Simulation summary

crystal	symmetry	system	method	result	experimental value
BaCa3Se4	P4/mmm	(110) surface, 9.2 Å film	HSE06	calculated smallest direct gap 2.995 eV	-
In₂CaSr₂As₄	C2/m, No. 12	-	HISS	calculated smallest direct gap 0.943 eV; hole mass (harmonic mean over directions) 0.486 m_e	-
potassium metatantalate (KTaO₃)	R3̄, No. 148	-	HISS	calculated smallest direct gap 7.186 eV	KTaO3 (Pm-3m): smallest direct gap = 4.35 eV (single crystal, spectroscopic ellipsometry)
Cd2OS	Cm	(010) surface, 9.7 Å film	HSE06	calculated smallest direct gap 1.988 eV	-